{"formula": "rhombohedral B7N5P2", "sg": "R3m, rhombohedral", "case": "biaxial ε∥ = +0.75%, (11-20) plane", "xc": "GGA-PBEsol", "volume [Å³ per atom]": 7}
{"formula": "tetragonal Pu3Cd", "sg": "P4mm, tetragonal", "xc": "GGA-PBEsol", "volume [Å³ per atom]": 21}
{"formula": "chalcopyrite magnesium germanium diphosphide", "case": "biaxial ε∥ = +1%, (001) plane", "xc": "HSE", "volume [Å³ per atom]": 22}
{"formula": "tetragonal BaLaAlO4", "sg": "I4mm, tetragonal", "xc": "WC", "volume [Å³ per atom]": 13}
{"formula": "tetragonal MgPd5Al2", "sg": "I4/mmm, tetragonal", "xc": "GGA-PBEsol", "volume [Å³ per atom]": 14}
{"formula": "CdZn4S2Se3", "sg": "Imm2", "xc": "HSE", "volume [Å³ per atom]": 23}
{"formula": "C3H3BrN2O3", "sg": "P21/m", "xc": "r2SCAN+rVV10", "volume [Å³ per atom]": 11}
{"formula": "rhombohedral Ge5Si5C4", "sg": "R3m, rhombohedral", "case": "pressurized to 4 GPa", "xc": "r²SCAN", "volume [Å³ per atom]": 15}
{"formula": "trigonal Fe6CAs2", "sg": "P-31m, trigonal", "case": "pressurized to 10 GPa", "xc": "HSE", "remark": "doubtful: it relaxed to a cell whose proportions differ from the given one's by over 8%", "volume [Å³ per atom]": 13}
{"formula": "cubic carbon disulphide", "sg": "Pa-3, cubic", "xc": "rev-vdW-DF2", "volume [Å³ per atom]": 26}
{"formula": "monoclinic C6H10O6", "sg": "C2, monoclinic", "case": "pressurized to 6 GPa", "xc": "rVV10", "volume [Å³ per atom]": 7, "experiment": "C6H10O6 (C2) at ambient pressure: volume = 9.23 Å³/atom (296 K, diffraction)"}
{"formula": "monoclinic indium pyrosilicate", "sg": "P21/m, monoclinic", "case": "uniaxial [100] strain of +1.5%", "xc": "r²SCAN", "volume [Å³ per atom]": 12, "experiment": "unstrained In2Si2O7 (C2/m): volume = 11.89 Å³/atom (300 K, diffraction)"}